DFT results

- Li5HF4 [R-3m]: DFT-r2SCAN volume 8 Å³ per atom
- Pd2PtSn [P4/mmm], -1.5% biaxial strain in the (001) plane: rVV10 volume 17 Å³ per atom
- tetragonal BiOSe [I4/mmm, #139]: DFT-r2SCAN volume 21 Å³ per atom
- tetragonal NiY2Zn [P4/mmm, #123]: DFT-PBEsol volume 20 Å³ per atom
- monoclinic Ga3ScSe4Te2 [C2, #5]: DFT-r2SCAN volume 26 Å³ per atom
- monoclinic GeO4Ti [Cc, #9], (100) biaxial strain, ε = -2%: HSE12 volume 21 Å³ per atom
- orthorhombic BiPtTe [Pmn2_1, #31]: PET-OMAD-S (machine-learned potential) volume 26 Å³ per atom
- rhombohedral Se3Ti2 [R-3c, #167], (0001) biaxial strain, ε = +1%: DFT-HSE06 volume 21 Å³ per atom
- kesterite Cu2ZnSnSe4 [I-4]: PET-OMAD-S+D3(BJ) (machine-learned potential) volume 22 Å³ per atom [experiment: Cu2ZnSnSe4 (I-42m): volume 22.93 Å³/atom (diffraction)]
- monoclinic BrH4ILiNaO2 [Pm, #6], P = 8 GPa: PBEsol+D3(BJ) volume 12 Å³ per atom
- BiAlO3 [P4mm]: DFT-PBEsol volume 12 Å³ per atom
- ScNi3B2 [P6/mmm]: vdW-DF-cx volume 10 Å³ per atom
- PdPt3Zn4 [P4/mmm]: r²SCAN+D3(BJ)-ATM+SOC volume 14 Å³ per atom
- cubic AuCuHfIn [F-43m, #216]: DFT-PBEsol volume 17 Å³ per atom
- tetragonal AgHf2Ti [P4/mmm, #123]: HISS volume 20 Å³ per atom
- monoclinic Ca2O6PbW [C2/m, #12]: OFR2 volume 14 Å³ per atom
- tetragonal KRbSb2Sn2 [P4mm, #99]: MACE-MPA-0 (machine-learned potential) volume 39 Å³ per atom
- orthorhombic CoCuTiW [Pmmm, #47], [001] axis strained uniaxially by -1%: HISS volume 13 Å³ per atom
- In6PSb5 [C222]: GAM volume 36 Å³ per atom
- rhombohedral F6InZn [R-3, #148]: DFT-HSE06 volume 15 Å³ per atom
- Sr2PdAlGa2 [P-6m2]: DFT-HSE06 volume 26 Å³ per atom
- Ca2AgCuS4 [C2/m]: DFT-r2SCAN volume 21 Å³ per atom
- monoclinic PdPt2Sc2Zr [C2/c, #15]: DFT-HSE06 volume 19 Å³ per atom
- Ti3AlC [Pm-3m]: DFT-PBEsol volume 14 Å³ per atom
- orthorhombic Ge2N2O [Cmc2_1, #36]: vdW-DF3-opt2 volume 14 Å³ per atom [experiment: volume 13.68 Å³/atom (diffraction)]
- Pd4SiGe3 [Pmm2]: DFT-PBEsol volume 19 Å³ per atom
- BaNa2HfSe3S [Cm]: MACE-MPA-0 (machine-learned potential) volume 28 Å³ per atom
- rhombohedral CoNi [R-3m, #166]: r²SCAN+rVV10 volume 10 Å³ per atom
- chalcopyrite CuInS2: DFT-PBEsol volume 21 Å³ per atom [experiment: volume 21.20 Å³/atom (diffraction)]
- tetragonal BCu2GaS4 [I-4, #82], [100] axis strained uniaxially by +3%: DFT-PBEsol volume 16 Å³ per atom
- orthorhombic Ge2HfNbTa2 [Cmcm, #63], P = 2.5 GPa: BEEF-vdW volume 18 Å³ per atom
- rhombohedral Br6Ca2InNa [R3, #146]: DFT-r2SCAN volume 33 Å³ per atom